Calculated properties

Calculations on monoclinic NiCrVO5 (C2/c, No. 15) with r2SCAN yield a density of 4.33 g/cm³, an energy above competing phases of 45 meV/atom and a cohesive energy of 5.53 eV/atom.

Calculations on hexagonal Zr2AsO2 (P63/mmc, No. 194) with PBE yield a bulk modulus of 159 GPa.

Calculations on monoclinic CsRbFe2O4 (P21, No. 4) with r2SCAN+U yield a net moment of 0.00 μB per atom.

Calculations on gamma-caesium tin bromide with r2SCAN yield an energy of formation of -1.36 eV per atom.

Calculations on orthorhombic GaCrSe3 (Pnma, No. 62) with HSE06 yield a calculated least direct gap of 1.98 eV.

With r2SCAN, we obtain for cubic BaPt4Ge12 (Im-3, No. 204) an energy of formation of -0.37 eV per atom.

With r2SCAN+rVV10, we obtain for trigonal Tl2Zr5Se8Br6 (P-3, No. 147) a density of 5.44 g/cm³, an energy above competing phases of 14 meV/atom and a cohesive energy of 4.57 eV/atom.

Calculations on monoclinic Sr8Fe2O7N2 (C2/m, No. 12) with r2SCAN+rVV10 yield a volume of 15.9 Å³ per atom.

With r2SCAN, we obtain for tetragonal ThTc2Ru2B4 (P42, No. 77) a volume of 12.8 Å³ per atom.

With r2SCAN+U, we obtain for MnO (P63/m) a volume of 16.0 Å³ per atom. Experimentally, MnO (Fm-3m) has a volume of 10.99 Å³/atom (diffraction).

With r2SCAN, we obtain for tetragonal CaTlSn2 (P4/mmm, No. 123) a density of 7.35 g/cm³, an energy above competing phases of 73 meV/atom, a cohesive energy of 3.01 eV/atom and a states at Fermi level of 0.49 per eV per atom.

Calculations on CuIrS3 (Pmma) with HSE06 yield a calculated band gap of 0.71 eV.

With r2SCAN, we obtain for tetragonal Ti4Sb2N (I4/mmm, No. 139) an energy of formation of -0.91 eV per atom.

Calculations on Y4Zr3O12 (P-1) with HSE06 yield a calculated least direct gap of 6.01 eV, a density of 5.45 g/cm³ and an energy above competing phases of -14 meV/atom.

Calculations on monoclinic Na2CrO3 (C2/m, No. 12) with r2SCAN+U yield a volume of 10.5 Å³ per atom.

Calculations on Gd2NiSi2 (Amm2) with r2SCAN yield a largest atomic moment of 7.23 μB, a magnetisation of 1.73 T, a size of the spin polarisation at Fermi level of 34 % and a lead of parallel spins over the best other order of 5 meV per magnetic atom.